DFT results

With DD-RSH-CAM, we obtain for a neutral Se vacancy in YTlSeTe in P-6m2 (32-atom cell) (remark: doubtful) a computed widest band gap in the vicinity of the Fermi level of 0.776 eV.
Calculations on Al_Mn in Ba2MnS3 in #62 (25% Al substitution) with PBEsol (remark: not the ground state; doubtful: the moment doesn't fit the electron count, so bands are partly filled on this k-mesh) yield a computed widest band gap in the vicinity of the Fermi level of 0.292 eV and a computed HOMO-LUMO gap of 0.000 eV.
In the lab, undoped Ca4Bi6O13 (Amm2) shows a band gap of 2.82 eV (powder, diffuse reflectance). Calculations on Na substituting for Ca in Ca4Bi6O13 in Pm (1 in 8) with DD-PBE0 yield a computed widest band gap in the vicinity of the Fermi level of 1.773 eV, a computed HOMO-LUMO gap of 1.694 eV, a total magnetic moment per cell of 1 μ_B and a largest single-site spin moment (m_max) of 0.216 μ_B.
Calculations on Zn substituting for Li in K2LiSb in Cmcm (1 in 8) with HISS yield a computed widest band gap in the vicinity of the Fermi level of 1.451 eV and a computed HOMO-LUMO gap of 0.000 eV.
As measured, NiO6Ta2 (P42/mnm) has an ordered moment of 1.6 μB (for Ni, 1.5 K, neutron powder diffraction). With HSE06, we obtain for trirutile-type NiO6Ta2 a computed widest band gap in the vicinity of the Fermi level of 4.289 eV, a computed HOMO-LUMO gap of 4.289 eV and a largest single-site spin moment (m_max) of 1.755 μ_B.
Calculations on Na_Cu in 2H delafossite AlCuO2 (12.5% Na substitution) with HSE06 yield a computed widest band gap in the vicinity of the Fermi level of 3.233 eV and a computed HOMO-LUMO gap of 3.233 eV.
With DD-r2SCANH, we obtain for neutral K_i in AuK2Sb in #63 (supercell of 32 atoms) (remark: doubtful: the k-mesh, or the interpolation on it, may be too coarse) a computed widest band gap in the vicinity of the Fermi level of 1.245 eV.
Experiment gives undoped AgGaS2 (chalcopyrite, I-42d) a band gap of 2.73 eV (300 K). With PBEsol, we obtain for Ca substituting for Ag in chalcopyrite AgGaS2 in I-42d (1 in 8) a computed widest band gap in the vicinity of the Fermi level of 0.959 eV and a computed HOMO-LUMO gap of 0.000 eV.
Calculations on Cu2HfSe3 in #2 with HSE06 yield a computed widest band gap in the vicinity of the Fermi level of 1.279 eV and a computed HOMO-LUMO gap of 1.279 eV.
With HSE06, we obtain for Mo_Nb in tetragonal perovskite KNbO3 (on 1 of 6 sublattice sites) a computed widest band gap in the vicinity of the Fermi level of 2.467 eV and a computed HOMO-LUMO gap of 0.000 eV.
Calculations on Ge substituting for Ga (site 4 of 4) in Ga4SeS3 in P-6m2 (1 in 24) with LDA yield a computed widest band gap in the vicinity of the Fermi level of 0.507 eV and a computed HOMO-LUMO gap of 0.000 eV.
Calculations on F_S (site 2 of 3) in S8V5 in #12 (on 1 of 16 sublattice sites) with HSE06 (remark: doubtful: the cell isn't fully relaxed) yield a computed widest band gap in the vicinity of the Fermi level of 0.845 eV, a computed HOMO-LUMO gap of 0.845 eV, a total magnetic moment per cell of 19 μ_B and a largest single-site spin moment (m_max) of 1.938 μ_B.
With PBEsol, we obtain for H_O in double perovskite AlO6Sr2Ta (on 1 of 24 sublattice sites) a computed widest band gap in the vicinity of the Fermi level of 3.537 eV and a computed HOMO-LUMO gap of 0.000 eV.
Calculations on neutral Zn_Cd (site 1 of 6) in Cd6S2Se5Zn in #160 (supercell of 42 atoms) with r2SCAN+D4 yield a computed widest band gap in the vicinity of the Fermi level of 1.119 eV and a computed HOMO-LUMO gap of 1.119 eV.
Calculations on neutral Al_P (site 1 of 3) in Al2As5Ga6P3 in #6 (supercell of 32 atoms) with WC yield a computed widest band gap in the vicinity of the Fermi level of 0.315 eV and a computed HOMO-LUMO gap of 0.000 eV.
Calculations on Rb substituting for K in FrKCl2 in R-3m (1 in 7) with HSE06 yield a computed widest band gap in the vicinity of the Fermi level of 5.778 eV and a computed HOMO-LUMO gap of 5.778 eV.
Experiment gives undoped Al2O5Si (Pnma) a band gap of 9.1 eV (single crystal, XPS valence edge plus core-level electron energy loss onset). With HSE06, we obtain for Li_Al (4-fold site) in sillimanite (Al2O5Si) (on 1 of 8 sublattice sites) a computed widest band gap in the vicinity of the Fermi level of 4.506 eV, a computed HOMO-LUMO gap of 1.867 eV, a total magnetic moment per cell of 2 μ_B and a largest single-site spin moment (m_max) of 0.801 μ_B.
With HSE06, we obtain for Te_Se (site 2 of 3) in Cd2S3Se3Zn4 in #25 (on 1 of 6 sublattice sites) a computed widest band gap in the vicinity of the Fermi level of 1.949 eV and a computed HOMO-LUMO gap of 1.949 eV.
Calculations on MgO3V in #63 with HSE06 (remark: doubtful) yield a computed widest band gap in the vicinity of the Fermi level of 4.010 eV.
With RS-DDH, we obtain for Mg3O7Zn4 in #44 a computed widest band gap in the vicinity of the Fermi level of 4.346 eV and a computed HOMO-LUMO gap of 4.346 eV.
Experiment gives GeMgO3 (Pbca) an optical gap of 5.68 eV (polycrystal, 295 K, diffuse reflectance). Calculations on clinopyroxene GeMgO3 with r2SCAN+rVV10 yield a computed widest band gap in the vicinity of the Fermi level of 3.429 eV and a computed HOMO-LUMO gap of 3.429 eV.
With B3LYP, we obtain for neutral V_Zn in As2Cs4Zn in #166 (supercell of 28 atoms) (remark: doubtful) a computed widest band gap in the vicinity of the Fermi level of 1.076 eV.
Calculations on a neutral Na vacancy in NaLiPo in P4/nmm (24-atom cell) with WC yield a computed widest band gap in the vicinity of the Fermi level of 1.295 eV and a computed HOMO-LUMO gap of 0.000 eV.
With PBEsol, we obtain for Ca substituting for La in LaMnF5 in C2/c (1 in 4) (remark: not the ground state) a computed widest band gap in the vicinity of the Fermi level of 1.683 eV and a computed HOMO-LUMO gap of 0.000 eV.
In the lab, undoped O2Si (P42/mnm) shows an optical gap of 8.75 eV (single crystal, 290 K, optical absorption threshold). Calculations on H_O in stishovite (O2Si) in #136 (25% H substitution) with HSE06 yield a computed widest band gap in the vicinity of the Fermi level of 3.357 eV and a computed HOMO-LUMO gap of 0.000 eV.
In experiments on undoped SZn (4H, P63mc), the band gap is 3.85 eV. With B3PW91, we obtain for Ge_S (site 1 of 2) in 4H-SZn in #186 (on 1 of 16 sublattice sites) (remark: doubtful) a computed widest band gap in the vicinity of the Fermi level of 1.027 eV, a total magnetic moment per cell of 0.500 μ_B and a largest single-site spin moment (m_max) of 0.150 μ_B.
Calculations on P_O (4-fold site) in O5Sc2Sr3Te in #123 (5% P substitution) with PBEsol (remark: doubtful: the cell isn't fully relaxed) yield a computed widest band gap in the vicinity of the Fermi level of 2.267 eV and a computed HOMO-LUMO gap of 0.000 eV.
When undoped AgC4NH3I (P-1) is measured, the optical gap is 2.92 eV (powder, diffuse reflectance). With PBEsol+D3(BJ), we obtain for neutral V_I in AgC4NH3I in #2 (supercell of 60 atoms) a computed widest band gap in the vicinity of the Fermi level of 1.843 eV and a computed HOMO-LUMO gap of 0.038 eV.
Calculations on C_P (site 2 of 2) in Al3AsP2 in #4 (on 1 of 16 sublattice sites) with LDA yield a computed widest band gap in the vicinity of the Fermi level of 1.694 eV and a computed HOMO-LUMO gap of 0.000 eV.
Calculations on neutral V_O (site 3 of 3) in Cr2O7Si2 in #12 (supercell of 33 atoms) with r2SCAN (remark: not the ground state) yield a computed widest band gap in the vicinity of the Fermi level of 1.710 eV and a computed HOMO-LUMO gap of 1.710 eV.
In the lab, undoped NbTe4 (P4/mcc) shows a band gap of 0 eV (metallic, no gap). With HSE06, we obtain for Rh_Nb in NbTe4 in #15 (on 1 of 8 sublattice sites) (remark: doubtful) a computed widest band gap in the vicinity of the Fermi level of 0.391 eV and a computed HOMO-LUMO gap of 0.391 eV.
Calculations on neutral H_i in BiCl6MgRb in #149 (supercell of 27 atoms) with M08-SO (remark: doubtful) yield a computed widest band gap in the vicinity of the Fermi level of 4.116 eV.